First-principles data

Crystal; Space group; Case; Theory; Remark; Result; measured
C (carbon); -; freestanding sheet, in-plane uniaxial ε = +1.2%, ⊥ shortest lattice translation; PET-OMAD-S (machine-learned potential); without LO-TO splitting; highest-frequency Γ mode without LO–TO splitting 1555 1/cm; -
palmierite-type Sr₃P₂O₈; -; +2% [11-20] uniaxial strain, lateral dimensions fixed; r²SCAN; -; "mean nearest-neighbour distance 1.760 Å; distance from strontium to the closest atom in its first coordination shell 2.436 Å; d_max from Sr to its first coordination shell 2.802 Å"; -
hawleyite (cadmium(II) sulfide); -; -; r²SCAN; -; volume per atom 25.5 Å³ per atom; volume = 24.81 Å³/atom (diffraction)
LaLuAl2O6; P4/mmm; -; GGA-PBE; -; formation energy per atom -3.22 eV atom⁻¹; -
CdBr₂ (cadmium dibromide); -; freestanding sheet; r²SCAN; -; E_vac − E_VBM 7.64 eV; -
rock-salt scandium monoselenide; -; +0.8% [111] uniaxial strain; GGA-PBE; -; "density of states within about 0.2 eV of the Fermi energy 0.643 states/eV per atom; average Fermi velocity 6.222 10⁵ m/s; energy relative to the unstrained structure 0.256 meV atom⁻¹; uniaxial stress (tension positive) 0.499 GPa"; -
intermetallic Mn₃Cu₃ZnAl₅; P4mm, No. 99; +1.6% [100] uniaxial strain; GGA-PBEsol; -; net spin moment 0.53 μB/atom; -
simple cubic Ge; Pm-3m; -; LDA; -; volume per atom 18.8 Å³ per atom; Ge (Fd-3m): volume = 22.63 Å³/atom (298 K, diffraction)
ordered Zr₀.₂₅Ti₀.₇₅N; Cmmm, No. 65; -; PW91; -; density of states within about 0.2 eV of the Fermi energy 0.429 states/eV per atom; -
intermetallic TiTaRu₂; Fm-3m, No. 225; -; GGA-PBEsol; -; formation energy per atom -0.53 eV atom⁻¹; -
CuPt-ordered GaP₀.₅As₀.₅; -; -1% [11-20] uniaxial strain; PBE0@PBE; -; calculated bandgap energy 2.12 eV; unstrained GaP0.5As0.5 (alloy, F-43m): band gap = 2.0 eV (300 K)
niobium titanium vanadium selenide (Nb₂TiVSe₈); C2/m, No. 12; -; GGA-PBEsol; -; volume per atom 20.4 Å³ per atom; -
ordered Cd₀.₅Zn₀.₅S; P-4m2, No. 115; -; GGA-PBEsol; -; "lowest optical phonon frequency at Γ (imaginary shown as negative) 61.84 1/cm; average ε∞ 6.271"; -
Pd4Au3Ag2In3; P-3m1; at 9 GPa; SCAN; -; calculated bandgap energy 0.00 eV; -
orthorhombic lanthanum scandium oxide; Pnma, No. 62; biaxial ε∥ = +2%, (001) plane; HSEsol; -; calculated minimum direct band gap 5.880 eV; unstrained LaScO3 (Pnma): band gap = 6.0 eV (onset of optical conductivity)
barium bismuth oxide (Ba₂Bi₂O₅); P2₁/c, No. 14; biaxial ε∥ = -2.4%, (001) plane; BLYP; -; electron effective mass 0.63 m₀; -
alpha-caustic soda; -; +3.6% shear, axes [100] and [010]; GGA-PBE; doubtful; directionally averaged hole effective mass (harmonic mean) 1.435 m₀; -
zirconium sulfide (Zr₃S₄); Cmmm, No. 65; biaxial ε∥ = -3%, (100) plane; GGA-PBE; -; volume per atom 19.1 Å³ per atom; -
intermetallic Mn₂CuAl; Pmmm, No. 47; +0.75% shear, axes [010] and [100]; GGA-PBEsol; doubtful; shear stress component 0.957 GPa; -
potassium titanium manganese oxide (K₂Ti₄Mn₂O₁₃); C2/m, No. 12; -; PBE+U; -; formation energy per atom -2.85 eV atom⁻¹; -
trigonal tellurium; P3₁21, No. 152; biaxial ε∥ = +2%, (0001) plane; r²SCAN; -; "directionally averaged hole effective mass (harmonic mean) 0.254 m₀; energy relative to the unstrained structure 1.320 meV atom⁻¹; mean in-plane stress σ∥ (positive = tensile) 0.277 GPa"; unstrained Te (P3121): hole mass = 0.19 m_e
titanium iron palladium silicide (TiFePdSi₂); I-4m2, No. 119; -; GGA-PBE; -; "D_calc 6.201 g cm⁻³; mean nearest-neighbour distance 2.422 Å; lattice parameter a 3.794 Å; c-axis length 9.908 Å; average Ti-site bond length (16 nearest neighbors) 3.017 Å"; -
ordered WSe₁.₅S₀.₅; -; freestanding sheet; r²SCAN; doubtful; CBM depth below vacuum 3.60 eV; -
scandium yttrium nitride (ScYN₂); R-3m, No. 166; -; r²SCAN; -; volume per atom 13.0 Å³ per atom; -